Calculated properties

Si-I, W at an interstitial site by r2SCAN with HSE06 band edges => (+1/0) level relative to the valence band maximum 0.46 eV, (+1/0) level's depth below the conduction band minimum 0.69 eV [experimental value: Si (Fd-3m): defect level above the valence band 0.4 eV (for W, donor, interstitial W, DLTS), defect level above the valence band 0.4 eV (for W, donor, probably interstitial)]
olivine-type Ca$_2$GeS$_4$, (110)-oriented surface, terminated by S over S, from the bulk band edges by r2SCAN+rVV10 => conduction band minimum below the vacuum level 3.98 eV
InAlP$_2$ (I$\bar{4}$2d), vanadium-on-In substitution by r2SCAN with HSE06 band edges => unpaired electron count at charge +1 1, unpaired electron count at charge 0 2, unpaired electron count at charge -1 3
NaAg$_3$O$_2$ (Ibam), (010)-oriented surface, terminated by half a plane of Ag over O, from the bulk band edges by DFT-HSE06 => conduction band minimum below the vacuum level 3.93 eV
BaSe$_2$O$_5$ (P2$_1$/c), (011)-oriented surface, terminated by half a plane of O over Se, O, O, Se, half a plane of O and O by DFT-r2SCAN => O surface-atom displacement along the outward normal, referenced to the slab center -0.84 Å
Ta$_3$GaC$_2$ (P6$_3$/mmc), isolated Si solute atom by DFT-r2SCAN (remark: it replaces Ga) => enthalpy of solution at saturation 0.55 eV, solute misfit volume -2.2 Å³ per solute atom
HfS$_2$ (P6$_3$/mmc), N-on-S substitution, defect formation energy minimized over growth conditions by r2SCAN+rVV10 with HSE06 band edges (remark: further charges may be stable) => defect formation energy at mid-gap 1.23 eV
BaZn(BO$_3$)F (P$\bar{6}$), F vacancy defect by DFT-HSE06 => (+1/−1) level relative to the valence band maximum 4.03 eV, (+1/−1) level's depth below the conduction band minimum 1.45 eV
Hf$_3$SiO$_8$ (I$\bar{4}$2m), Cl-on-O substitution, Wyck. 8i, x/a = 0.2, y/b = 0.2, z/c = 0.42 by r2SCAN with HSE06 band edges (remark: further charges may be stable) => (+1/0) level relative to the valence band maximum 5.51 eV, (+1/0) level's depth below the conduction band minimum 0.81 eV
Nb$_2$NiRuSn$_2$ (I$\bar{4}$2d), As-on-Sn substitution by r2SCAN with HSE06 band edges (remark: further charges may be stable) => (+1/0) level relative to the valence band maximum 0.56 eV, (+1/0) level's depth below the conduction band minimum 0.01 eV
Sn$_4$O(PO$_4$)$_2$ (P2$_1$/c) by DFT-r2SCAN => first-neighbor distance r(P–O) 1.52 Å, first-neighbor distance r(Sn–O) 2.08 Å
Si$_2$SeS$_3$ (Cm), N-on-Se substitution by DFT-HSE06 => (0/−1) level relative to the valence band maximum 0.97 eV, (0/−1) level's depth below the conduction band minimum 2.52 eV
Ca2Zn3Si (Fmmm), (010) surface, ending in half a plane of CaZn2 over CaZnSi by DFT-r2SCAN => E$_{surf}$ 1.25 J/m2
YIr$_2$Si$_2$ (P4/nmm), neutral Y vacancy defect, under yttrium-rich conditions by DFT-r2SCAN => E$_f$ 4.46 eV
Al$_8$SbAs$_7$ (F$\bar{4}$3m), hole self-trapping by DFT-r2SCAN (remark: no self-trapped carrier was found) => self-trapping energy E$_{ST}$ 0.00 eV
stannite Cu2CdSiTe4 (I-42m), Si on Cu's site by r2SCAN+rVV10 with HSE06 band edges => (+3/+1) level relative to the valence band maximum 0.05 eV, (+3/+1) level's depth below the conduction band minimum 1.24 eV, (+1/0) level relative to the valence band maximum 1.04 eV, (+1/0) level's depth below the conduction band minimum 0.25 eV, (0/−1) level relative to the valence band maximum 1.29 eV, (0/−1) level's depth below the conduction band minimum 0.01 eV
FeGe (C2/m) by DFT-r2SCAN => magnetic moment per atom 1.14 μB/atom [experimental value: FeGe (cubic B20, P213): saturation moment per atom 0.5 μB]
melilite-type Sr$_2$ZnSi$_2$O$_7$, Zn on the Sr site, defect formation energy minimized over growth conditions by r2SCAN with HSE06 band edges => formation energy at the VBM for charge state +1 0.43 eV, formation energy at the VBM for charge state 0 1.36 eV, formation energy at the VBM for charge state -1 6.13 eV, formation energy at the VBM for charge state -2 11.26 eV
C4H6ClN3Zn (P21/c) by r2SCAN+rVV10 => interlayer spacing in the crystal 7.26 Å, shortest distance between atoms in adjacent layers 2.37 Å
alpha-Al$_2$O$_3$ (R$\bar{3}$c), complex formed by a La-on-Al substitution and a La-on-Al substitution by DFT-HSE06 => E$_{bind}$ for E$_F$ at the VBM (energy released on pairing) -0.46 eV, E$_{bind}$ for E$_F$ at midgap (energy released on pairing) 0.22 eV, E$_{bind}$ for E$_F$ at the CBM (energy released on pairing) 0.29 eV, E$_{bind}$ for neutral pair from neutral constituents (energy released on pairing) 0.22 eV
AgCrTiS$_4$ (I2$_1$2$_1$2$_1$), neutral Cr vacancy defect, under chromium-rich conditions by DFT-r2SCAN => unrelaxed defect formation energy 5.17 eV
Fe$_2$AlB$_2$ MAB phase, isolated Nb solute atom by DFT-r2SCAN (remark: it replaces Fe; with a chemical potential of -0.69 eV for the replaced atom) => E$_{sol}$ relative to the pure solute element -0.05 eV
tetragonal Mg$_2$TiO$_4$, Li-on-Mg substitution, Wyckoff site 4c, atomic coordinates 0.25, 0.25, 0.38 by DFT-HSE06 => (+1/−1) level relative to the valence band maximum 1.02 eV, (+1/−1) level's depth below the conduction band minimum 4.21 eV
KNaEuNbO$_5$ (P4/nmm), (101)-oriented surface, terminated by half a plane of Na over 2 O by DFT-r2SCAN => E$_{surf}$ 0.64 J/m2